CdSnS2 (R3m), -0.75% uniaxial strain along [1-100] by PBE0@PBE => theoretical smallest direct gap 1.077 eV
CuKO4Sc2 (C2/m, monoclinic) by HSE03 => theoretical band gap E_g 3.9 eV
rhombohedral Cl3CsGe by GW (G₀W₀@LDA) => theoretical band gap E_g 3.7 eV
Zr4C3N (R-3m), -2.25% biaxial strain in the (0001) plane, other dimensions held by vdW-DF2 => electronic density of states near the Fermi level (within about 0.2 eV) 0.179 states/eV per atom, E_strained − E_unstrained 22.64 meV atom⁻¹, ⟨σ_∥⟩ (tension positive) -12.36 GPa
Hg4BeTe5 (Imm2) by MACE-MPA-0+D3(BJ) (machine-learned potential) (remark: without LO-TO splitting) => top zone-centre optical mode 462 1/cm
AlC2Nb (P63mc, hexagonal) by MACE-MPA-0+D3(BJ) (machine-learned potential) => V/N 13 Å³ per atom
C2GaV (P3m1, trigonal), +4.5% axial strain along [0001] at fixed cross-section by DFT (r2SCAN) (remark: doubtful: it relaxed to a cell whose proportions differ from the given one's by over 8%) => electronic density of states near the Fermi level (within about 0.2 eV) 0.194 states/eV per atom, E_strained − E_unstrained 9.267 meV atom⁻¹, uniaxial stress σ (positive in tension) 3.770 GPa
rock-salt LaSb (Fm-3m), +0.5% biaxial strain in the (001) plane by PET-OMat-S (machine-learned potential) => E_strained − E_unstrained 0.703 meV atom⁻¹, ⟨σ_∥⟩ (tension positive) 0.627 GPa
AlN2P (Pmma, orthorhombic) by rev-vdW-DF2 => theoretical density 3.017 g/cm^3, mean NN distance 1.747 Å, a-axis length 5.723 Å, b lattice parameter 3.330 Å, length of lattice vector c 4.965 Å, mean P-site bond distance (CN = 3) 1.742 Å
HfO6Pb2Ru (P4/mmm, tetragonal) by MACE-MPA-0 (machine-learned potential) (remark: without LO-TO splitting) => top zone-centre optical mode 699 1/cm
B1 SeSr by rSCAN => V/N 31 Å³ per atom; vs experimental value: volume 30.23 Å³/atom (diffraction)
InGaS2, sheet, +1% biaxial strain in its plane by RPBE => theoretical smallest direct gap 1.561 eV
YPaO4 (I41/amd), +4.5% biaxial strain in the (001) plane, other dimensions held by DFT (r2SCAN) => mean NN distance 2.361 Å, shortest Pa–neighbor distance in the first coordination shell 2.345 Å, longest Pa bond length in the first coordination shell 2.345 Å
AlGa2N3 (P3m1, trigonal), -2% [11-20] uniaxial strain by DFT-PBEsol => a-axis length 3.158 Å, length of lattice vector c 15.42 Å, theoretical density 5.270 g/cm^3, mean NN distance 1.913 Å, shortest Al–neighbor distance in the first coordination shell 1.895 Å, longest Al bond length in the first coordination shell 1.912 Å
rock-salt HfN (Fm-3m, cubic), +2.25% biaxial strain parallel to (001), zero out-of-plane strain by DFT-PBE => theoretical band gap E_g 0.0 eV; vs experimental value: unstrained HfN (Fm-3m): band gap 0 eV (a metal, no gap)
IPSc2 (Fmmm, orthorhombic), under an applied pressure of 3 GPa by SevenNet-l3i5 (machine-learned potential) => V/N 22 Å³ per atom
Se (P3121, trigonal), +4.5% (0001) biaxial strain by PBE+D3(BJ) (remark: without LO-TO splitting) => top zone-centre optical mode 212 1/cm; vs experimental value: unstrained Se (trigonal, P3121): highest zone-centre phonon 237 cm⁻¹ (A1 Raman)
Na5MnO4 (Pmn21), spins ferromagnetic by HSEsol => magnetic moment per atom 0.4 μ_B/atom
AuLa (Cmcm, orthorhombic) by DFT (r2SCAN) => V/N 28 Å³ per atom
O6SnSr2Zr (Amm2, orthorhombic) by MACE-MPA-0 (machine-learned potential) => wavenumber of the lowest-lying optical phonon at the Brillouin zone centre (negative if imaginary) 26.60 1/cm
NbP (I41md, tetragonal), +2.25% (001) biaxial strain by DFT-PBE => E_strained − E_unstrained 16.56 meV atom⁻¹, ⟨σ_∥⟩ (tension positive) 7.492 GPa
Ag2ClBr (R-3m), -1.5% biaxial strain in the (0001) plane by DFT-PBE => E_strained − E_unstrained 1.192 meV atom⁻¹, ⟨σ_∥⟩ (tension positive) -0.520 GPa
BiS2Se2Ta (P3m1, trigonal), under an applied pressure of 4.5 GPa by PBE+D3(BJ) => a-axis length 3.422 Å, length of lattice vector c 12.10 Å, theoretical density 8.282 g/cm^3, mean NN distance 2.636 Å, shortest Se–neighbor distance in the first coordination shell 2.603 Å, longest Se bond length in the first coordination shell 2.948 Å
CoNi3Si4 (R3, rhombohedral), +2% biaxial strain parallel to (0001), zero out-of-plane strain by MACE-MPA-0 (machine-learned potential) => E_strained − E_unstrained 11.42 meV atom⁻¹, ⟨σ_∥⟩ (tension positive) 7.792 GPa